Calculated properties

| Crystal | Space group | Functional | Remark | Result | lab value |
|---|---|---|---|---|---|
| Fe3Ni6Si3O16 | Cm, monoclinic | r2SCAN | - | largest atomic magnetic moment 3.58 μB; spontaneous magnetization 0.00 T; magnetic energy difference ΔE = E_other − E_FM (lowest-energy other order) -91 meV per magnetic atom | - |
| FeCuS2 | P1, triclinic | r2SCAN | - | largest atomic magnetic moment 3.38 μB; spontaneous magnetization 0.16 T; absolute DOS spin polarization at E_F 19 %; magnetic energy difference ΔE = E_other − E_FM (lowest-energy other order) -305 meV per magnetic atom | FeCuS2 (chalcopyrite, I-42d): ordered moment 3.8 μB (for Fe) |
| FeRbCl4 | R3, rhombohedral | r²SCAN+U+rVV10 | - | largest atomic magnetic moment 3.98 μB; spontaneous magnetization 0.00 T; magnetic energy difference ΔE = E_other − E_FM (lowest-energy other order) -113 meV per magnetic atom | - |
| MnVP | P-62m, hexagonal | r2SCAN | - | largest atomic magnetic moment 2.45 μB; spontaneous magnetization 0.23 T; absolute DOS spin polarization at E_F 9 %; magnetic energy difference ΔE = E_other − E_FM (lowest-energy other order) -154 meV per magnetic atom | - |
| BaFe3P3O12 | Imma, orthorhombic | r²SCAN+U | the magnetic order is undecided | largest atomic magnetic moment 4.05 μB; spontaneous magnetization 0.00 T; magnetic energy difference ΔE = E_other − E_FM (lowest-energy other order) -21 meV per magnetic atom | - |
| Pd3MnN | Pm-3m, cubic | r2SCAN | the magnetic order is undecided | largest atomic magnetic moment 4.52 μB; spontaneous magnetization 0.00 T; absolute DOS spin polarization at E_F 0.0 %; magnetic energy difference ΔE = E_other − E_FM (lowest-energy other order) -2 meV per magnetic atom | - |
| FeOF | Pmn21, orthorhombic | PBE | - | largest atomic magnetic moment 3.35 μB; spontaneous magnetization 0.00 T; magnetic energy difference ΔE = E_other − E_FM (lowest-energy other order) -524 meV per magnetic atom | FeOF (P42/mnm): ordered moment 4.8 μB (for Fe, 4.2 K) |
| Cr2Si2O7 | C2/m | r²SCAN+U | - | largest atomic magnetic moment 2.46 μB; spontaneous magnetization 0.00 T; magnetic energy difference ΔE = E_other − E_FM (lowest-energy other order) -3 meV per magnetic atom | - |
| V2CrO4 | I41/amd, tetragonal | r2SCAN | - | largest atomic magnetic moment 2.95 μB; spontaneous magnetization 1.28 T; absolute DOS spin polarization at E_F 100 %; magnetic energy difference ΔE = E_other − E_FM (lowest-energy other order) 10 meV per magnetic atom | - |
| CuAgLiO2 | C2/m, monoclinic | r2SCAN | - | largest atomic magnetic moment 0.63 μB; spontaneous magnetization 0.00 T; magnetic energy difference ΔE = E_other − E_FM (lowest-energy other order) -7.3 meV per magnetic atom | - |
| IrRh2O6 | P42/mnm, tetragonal | r2SCAN | the magnetic order is undecided | largest atomic magnetic moment 0.18 μB; spontaneous magnetization 0.06 T; absolute DOS spin polarization at E_F 37 %; magnetic energy difference ΔE = E_other − E_FM (lowest-energy other order) 3 meV per magnetic atom | - |
| Gd8C3S6 | P-31m, trigonal | PBE | - | largest atomic magnetic moment 6.88 μB; spontaneous magnetization 0.89 T; magnetic energy difference ΔE = E_other − E_FM (lowest-energy other order) -5 meV per magnetic atom | - |
| RbRu2O6H | Cm, monoclinic | r²SCAN+rVV10 | - | largest atomic magnetic moment 1.26 μB; spontaneous magnetization 0.00 T | - |
| NiCrAs | P-62m, hexagonal | PBE | - | largest atomic magnetic moment 2.80 μB; spontaneous magnetization 0.86 T; absolute DOS spin polarization at E_F 52 %; magnetic energy difference ΔE = E_other − E_FM (lowest-energy other order) 32 meV per magnetic atom | ordered moment 1.25 μB (powder, for Cr, neutron diffraction), net moment 0.37 μB/atom (at 4.2 K, from magnetisation, by an Arrott plot, on a polycrystal) |
| Fe2TlRbO4 | R-3, rhombohedral | r²SCAN+U | - | largest atomic magnetic moment 3.68 μB; spontaneous magnetization 0.00 T; magnetic energy difference ΔE = E_other − E_FM (lowest-energy other order) -324 meV per magnetic atom | - |
| Ga6Fe6Ca | Immm, orthorhombic | r2SCAN | the magnetic order is undecided | largest atomic magnetic moment 2.51 μB; spontaneous magnetization 0.00 T; absolute DOS spin polarization at E_F 0.0 %; magnetic energy difference ΔE = E_other − E_FM (lowest-energy other order) -0.4 meV per magnetic atom | - |
| C1b SnPtMn | - | PBE | - | largest atomic magnetic moment 3.75 μB; spontaneous magnetization 0.71 T; absolute DOS spin polarization at E_F 28 %; magnetic energy difference ΔE = E_other − E_FM (lowest-energy other order) 71 meV per magnetic atom | ordered moment 3.52 μB (cubic half-Heusler, for Mn, 2 K, powder neutron diffraction), saturation moment per atom 1.17 μB (C1b) |
| CoRuP | Pnma | r²SCAN+rVV10 | - | largest atomic magnetic moment 1.76 μB; spontaneous magnetization 0.61 T; absolute DOS spin polarization at E_F 48 %; magnetic energy difference ΔE = E_other − E_FM (lowest-energy other order) 59 meV per magnetic atom | - |
| LiMnRe3O12 | P1 | r²SCAN+U | - | largest atomic magnetic moment 4.19 μB; spontaneous magnetization 0.00 T; magnetic energy difference ΔE = E_other − E_FM (lowest-energy other order) -2.4 meV per magnetic atom | - |
| Au3Fe4CaO12 | Im-3, cubic | r2SCAN | - | largest atomic magnetic moment 3.70 μB; spontaneous magnetization 0.00 T; absolute DOS spin polarization at E_F 0.0 %; magnetic energy difference ΔE = E_other − E_FM (lowest-energy other order) -87 meV per magnetic atom | - |
| Fe2O5P | C2/c, monoclinic | r²SCAN+U | - | largest atomic magnetic moment 3.93 μB; spontaneous magnetization 0.00 T; magnetic energy difference ΔE = E_other − E_FM (lowest-energy other order) -58 meV per magnetic atom | Fe2O5P (Pnma): ordered moment 4.22 μB (for Fe, the larger of two iron sites, at 12.1 K) |
| Cs3Fe4P4O16 | P1, triclinic | r2SCAN | the magnetic order is undecided | largest atomic magnetic moment 3.55 μB; spontaneous magnetization 0.43 T; absolute DOS spin polarization at E_F 100 % | - |
| NiSr2H2O2 | I4/mmm, tetragonal | r2SCAN | - | largest atomic magnetic moment 1.13 μB; spontaneous magnetization 0.00 T; magnetic energy difference ΔE = E_other − E_FM (lowest-energy other order) -273 meV per magnetic atom | - |
| ordered FeCr2Te0.5S3.5 | R3m, rhombohedral | r2SCAN | - | largest atomic magnetic moment 3.29 μB; spontaneous magnetization 0.18 T | - |